Simulation summary

At the anisotropic Eliashberg theory in PBEsol level, Tc2Be [I4/mcm] shows a superconducting temperature by anisotropic Eliashberg theory of 1.7 K.
In the lab, ScS (Fm-3m) shows a superconducting temperature of 4.8 K (by specific heat, on a polycrystal). According to anisotropic Eliashberg theory in PBEsol, ScS [No. 194] has a superconducting temperature by anisotropic Eliashberg theory of 0.2 K.
According to anisotropic Eliashberg theory in PBEsol, LuBC [No. 63] has a superconducting temperature by anisotropic Eliashberg theory of 0.0 K.
According to anisotropic Eliashberg theory in PBEsol, Hf2TlS [No. 187] has a superconducting temperature by anisotropic Eliashberg theory of 0.2 K.
In the lab, PdH (phase not stated) shows a superconducting temperature of 8.8 K (stoichiometric, zero pressure). At the anisotropic Eliashberg theory in PBEsol level, PdH [No. 131] shows a superconducting temperature by anisotropic Eliashberg theory of 1.1 K.
According to anisotropic Eliashberg theory in PBEsol, BaPd [P63/mmc] has a superconducting temperature by anisotropic Eliashberg theory of 0.0 K.
According to anisotropic Eliashberg theory in PBEsol, Ba2Hg [I4/mmm] has a superconducting temperature by anisotropic Eliashberg theory of 0.3 K.
Experiment gives YOs2 (C14, P63/mmc) a superconducting temperature of 4.7 K. At the anisotropic Eliashberg theory in PBEsol level, YOs2 [No. 227] shows a superconducting temperature by anisotropic Eliashberg theory of 10.2 K.
According to anisotropic Eliashberg theory in PBEsol, HfBeB [P63/mmc] has a superconducting temperature by anisotropic Eliashberg theory of 0.6 K.
According to anisotropic Eliashberg theory in PBEsol, Pd3Al2 [No. 139] has a superconducting temperature by anisotropic Eliashberg theory of 0.1 K.
According to anisotropic Eliashberg theory in PBEsol, YScB4 [No. 191] has a superconducting temperature by anisotropic Eliashberg theory of 0.3 K.
In experiments on La (phase not stated), the superconducting temperature is 4.9 K (one of two values given). At the anisotropic Eliashberg theory in PBEsol level, La [No. 166] shows a superconducting temperature by anisotropic Eliashberg theory of 8.2 K.